{"compound": "manganese sulfide (Mn2S3)", "space_group": "R-3c, no. 167", "system": "at 6 GPa", "method": "LDA", "magnetization M [μ_B/atom]": 0.0}
{"compound": "intermetallic Ag9Zn", "space_group": "P4/m, no. 83", "method": "r2SCAN", "volume [A^3/atom]": 17}
{"compound": "intermetallic TaSn", "space_group": "I4/mmm, no. 139", "system": "on the lattice of VSn", "method": "vdW-DF-cx", "N(E) within ~0.2 eV of E_F [states/eV per atom]": 0.811, "average Fermi velocity [10⁵ m/s]": 3.889}
{"compound": "C10H6S2", "space_group": "P-1, no. 2", "system": "at 3 GPa", "method": "SCC-DFTB+LJ (tight binding)", "calculated lowest direct bandgap [eV]": 2.562}
{"compound": "MnCo2Pb", "space_group": "Fm-3m", "system": "on the lattice of MnCo2Sn", "method": "OFR2", "N(E) within ~0.2 eV of E_F [states/eV per atom]": 0.348, "average Fermi velocity [10⁵ m/s]": 5.542, "spin polarisation of the electronic states near the Fermi level [%]": 61.77, "largest local spin magnetic moment μ_spin [μ_B]": 3.253}
{"compound": "titanium nickel arsenide (TiNi5As)", "space_group": "P4/mmm, no. 123", "method": "PET-OMat-S (machine-learned potential)", "lowest q = 0 optical phonon frequency ν_opt (minus sign if imaginary) [cm⁻¹]": 147.2}
{"compound": "Ag8Tl", "space_group": "I4/mmm", "method": "r2SCAN", "volume [A^3/atom]": 18}
{"compound": "B13C2", "space_group": "R-3m, no. 166", "method": "BLYP", "volume [A^3/atom]": 8}
{"compound": "Ge10SiC", "space_group": "Cm", "system": "at 2 GPa", "method": "r2SCAN", "volume [A^3/atom]": 20}
{"compound": "intermetallic FeNi5Al", "space_group": "P4/mmm, no. 123", "method": "TM", "remark": "not the ground state; doubtful: it includes the strain energy of another functional's geometry", "heat of formation [eV per atom]": 0.0}
{"compound": "Be2Cd3Se2Te3", "space_group": "R3m, no. 160", "method": "SCAN", "remark": "doubtful: it includes the strain energy of another functional's geometry", "heat of formation [eV per atom]": -0.4}
{"compound": "MgGaAlSe3Te", "space_group": "P1, no. 1", "method": "r2SCAN", "Hill shear modulus [GPa]": 19.56, "Young's modulus E in the Hill approximation [GPa]": 49.66, "ν_H": 0.270, "polycrystalline P-wave velocity [km s⁻¹]": 3.838, "polycrystalline transverse sound velocity [km s⁻¹]": 2.156}
{"compound": "LiICl2", "space_group": "P63/mmc", "method": "r2SCAN", "electron effective mass [m₀]": 0.56}
{"compound": "scandium oxide (Sc2O)", "space_group": "I41/amd, no. 141", "method": "LDA", "N(E) within ~0.2 eV of E_F [states/eV per atom]": 0.811}
{"compound": "intermetallic Hf2VIn", "space_group": "P4/mmm, no. 123", "method": "SevenNet-l3i5 (machine-learned potential)", "remark": "doubtful: it relaxed to a cell whose proportions differ from the given one's by over 8%", "heat of formation [eV per atom]": -0.2}
{"compound": "intermetallic Ti4Mn3Fe", "space_group": "I4/mmm, no. 139", "system": "-0.8% uniaxial strain along [001]", "method": "PBEsol", "N(E) within ~0.4 eV of E_F [states/eV per atom]": 1.048, "strain-induced change in total energy [meV per atom]": 0.879, "applied uniaxial stress (σ > 0 for tension) [GPa]": -2.644}
{"compound": "3R-NbS2", "space_group": "R3m", "method": "LDA", "volume [A^3/atom]": 18}
{"compound": "strontium nickel fluoride (SrNiF4)", "space_group": "Cmcm, no. 63", "system": "on the lattice of SrHgF4", "method": "SOGGA", "magnetization M [μ_B/atom]": 0.3}
{"compound": "barium copper sulfide (BaCu2S2)", "space_group": "I4/mmm, no. 139", "system": "+5.4% shear strain between [001] and [100]", "method": "r2SCAN", "calculated electronic band gap [eV]": 0.8, "measured": "unstrained BaCu2S2 (α, Pnma): band gap = 2.3 eV"}
{"compound": "Al3Te2Se2", "space_group": "C2/m, no. 12", "system": "on the lattice of Sc3Te2Se2", "method": "r2SCAN", "Debye temperature from elastic wave velocities [K]": 229.7}
{"compound": "intermetallic CaLaGdCu6", "space_group": "P6/mmm, no. 191", "method": "r2SCAN", "heat of formation [eV per atom]": -0.1}
{"compound": "Cu3VS3Te", "space_group": "R3m, no. 160", "method": "r2SCAN", "lowest q = 0 optical phonon frequency ν_opt (minus sign if imaginary) [cm⁻¹]": 80.56}
{"compound": "GaAl7P2As6", "space_group": "Pm", "method": "PBEsol", "heat of formation [eV per atom]": -0.4}
{"compound": "Cu2ZnSiSe4", "space_group": "Pmn21, no. 31", "method": "r2SCANh", "calculated electronic band gap [eV]": 1.6, "measured": "band gap = 2.35 eV (roughly, a direct gap, at room temperature, by electrolyte electroreflectance, on a single crystal)"}